Calculated properties

At the MVS level, HfLuB4 [Pmmm, #47] (with the lattice vectors of HfZrB4) shows a mean density of states in a window of roughly ±0.2 eV centred on EF of 0.171 states/eV per atom.
According to GGA-PBEsol, SnPbGe2 [Pmc21] has a bulk modulus K of 47 GPa.
At the GFN1-xTB (tight binding) level, zirconium disulphide [Fd-3m, #227] shows a volume of 25 Å^3/atom.
At the PET-MAD-S 1.6 (machine-learned potential) level, In4Al3P6Bi [Cm, #8] shows a softest optical mode frequency at q = 0 (negative if unstable) of 41.15 cm^-1.
At the r²SCAN level, Sn4GeTe5 [R-3m, #166] shows a bulk modulus K of 45 GPa. In the lab, Sn0.8Ge0.2Te (alloy, Fm-3m) shows a bulk modulus of 36.89 GPa (diamond-anvil synchrotron X-ray diffraction at room temperature).
At the r²SCAN-L level, KLiTlSb [R3m, #160] shows a direction-averaged hole mass mh (harmonic mean) of 0.471 m_e.
According to MACE-MPA-0 (machine-learned potential), Sr4PbS5 [I4/m, #87] has a modulus of rigidity (Hill average) of 30.20 GPa, a Young's modulus (Voigt–Reuss–Hill average) of 75.16 GPa, a single-crystal elastic constant C11 of 99.98 GPa, a single-crystal elastic constant C12 of 26.00 GPa, a single-crystal elastic constant C13 of 20.14 GPa and a single-crystal elastic constant C33 of 108.1 GPa.
According to optB86b-vdW, Mo4Rh [R-3m, #166] has a calculated VBM–CBM gap of 0.0 eV. In the lab, Mo0.8Rh0.2 (alloy) shows a band gap of 0 eV (a metal, no gap).
According to PET-OMat-S+D3(BJ) (machine-learned potential), YMoN3 [Pmc2_1, #26] has a volume of 13 Å^3/atom.
At the HSE06+D3(BJ) level, CuH2N [P-42_1m, #113] (remark: doubtful: it relaxed to a cell whose proportions differ from the given one's by over 8%) shows a volume of 7 Å^3/atom.
At the r²SCAN level, BeMg3TeS3 [Cm] shows a CBM effective mass of 0.29 m_e.
At the HSE level, V3Mo3Ni2 [R32, #155] shows a mean density of states in a window of roughly ±0.2 eV centred on EF of 0.437 states/eV per atom, a spin polarisation in the vicinity of the Fermi level of -1.96 % and a highest spin magnetic moment among all atomic sites of 1.069 Bohr magnetons.
According to GGA-PBEsol, In3AlP2N2 [Pmm2] has a ΔEf of -0.2 eV per atom.
At the PET-MAD-S 1.6+D3(BJ) (machine-learned potential) level, CaAlSbO [P63mc] shows a modulus of rigidity (Hill average) of 37.17 GPa, a Young's modulus (Voigt–Reuss–Hill average) of 93.03 GPa, a single-crystal elastic constant C11 of 118.3 GPa, a single-crystal elastic constant C12 of 43.15 GPa, a single-crystal elastic constant C13 of 35.09 GPa and a single-crystal elastic constant C33 of 101.2 GPa.
At the LDA level, cadmium monoxide [Pm-3n, #223] shows a modulus of rigidity (Hill average) of 12.54 GPa, a Young's modulus (Voigt–Reuss–Hill average) of 36.03 GPa, a single-crystal elastic constant C11 of 128.3 GPa, a single-crystal elastic constant C12 of 77.50 GPa and a single-crystal elastic constant C44 of 7.49 GPa.
At the rigid-ion Morse (force field) level, calcium scandium oxide [Fd-3m, #227] shows a softest optical mode frequency at q = 0 (negative if unstable) of 170.6 cm^-1.
According to r²SCAN+D3(BJ), cesium metaniobate [R3m, #160] has a volume of 15 Å^3/atom. Measurements on CsNbO3 (P21/c) find a volume of 18.67 Å³/atom (diffraction).
According to r²SCAN, NaBiSSe [R3m, #160] (remark: doubtful) has a direction-averaged hole mass mh (harmonic mean) of 0.786 m_e.
At the HSE level, LuRh2PtB [P4/mmm, #123] (remark: doubtful: it includes the strain energy of another functional's geometry) shows a ΔEf of -1.1 eV per atom.
According to r²SCAN, Ra2SrCaBr8 [C2/m, #12] (uniaxial strain ε = +2% along [010]) has a lattice parameter a of 17.44 Å, a lattice parameter b of 5.527 Å, a unit-cell parameter c of 9.256 Å, a mass density of 4.598 g/cm³, an average nearest-neighbor distance of 3.154 Å and a minimum first-shell coordination distance d_min of Sr of 3.119 Å.
At the HSE level, calcium trisulfide [Aea2, #41] shows a calculated smallest direct gap of 2.042 eV.
At the GGA-PBEsol level, AgAu [Pmma] shows a mean density of states in a window of roughly ±0.2 eV centred on EF of 0.251 states/eV per atom, an average Fermi velocity of 12.02 10⁵ m/s, a modulus of rigidity (Hill average) of 36.32 GPa, a Young's modulus (Voigt–Reuss–Hill average) of 100.6 GPa, a ν_VRH of 0.385 and an isotropic aggregate VP of 3.583 km s⁻¹.
According to GGA-PBEsol, SnCd3SeTe3 [R3m, #160] (with the lattice vectors of SnGe3SeTe3) has a calculated VBM–CBM gap of 0.0 eV.
At the GGA-PBEsol level, Cs2Ga2As2O [C2/m, #12] (+2.25% shear deformation between [100] and [010]) (remark: without LO-TO splitting) shows a highest phonon wavenumber at q = 0 (without LO–TO splitting) of 617 cm^-1.
At the r²SCAN level, TiNbCoSi2 [I-4m2] shows a mean density of states in a window of roughly ±0.2 eV centred on EF of 0.657 states/eV per atom, a spin polarisation in the vicinity of the Fermi level of 24.37 % and a highest spin magnetic moment among all atomic sites of 1.563 Bohr magnetons.
At the HSE level, wurtzite CdS [P63mc] (+3% uniaxial strain along [0001], other dimensions held) shows a calculated VBM–CBM gap of 1.9 eV. Experiment gives unstrained CdS (P63mc) a band gap of 2.42 eV (bulk).
At the LDA level, ZrSn2S5Se [P3m1, #156] (-1.6% biaxial strain parallel to (0001)) shows a volume of 21 Å^3/atom.
At the HSE level, Ca4SeTe3 [Cmmm, #65] shows a calculated smallest direct gap of 2.363 eV.
According to r²SCAN+D3(BJ)-ATM, Na2ScPS4 [P2/m] has a softest optical mode frequency at q = 0 (negative if unstable) of -217.6 cm^-1, a mean clamped-ion dielectric constant of 8.259 and a polarization-averaged long-wavelength refractive index of 2.874.
According to PET-OMAD-S (machine-learned potential), TiMo2GaC2 [P6_3/mmc, #194] has a volume of 12 Å^3/atom.
At the r²SCAN+D4 level, LiGaTe2 [R-3m] shows a mean density of states in a window of roughly ±0.2 eV centred on EF of 0.286 states/eV per atom and an average Fermi velocity of 4.220 10⁵ m/s.
According to WC, V3CrW2 [Amm2] (remark: doubtful: it includes the strain energy of another functional's geometry) has a ΔEf of -0.1 eV per atom.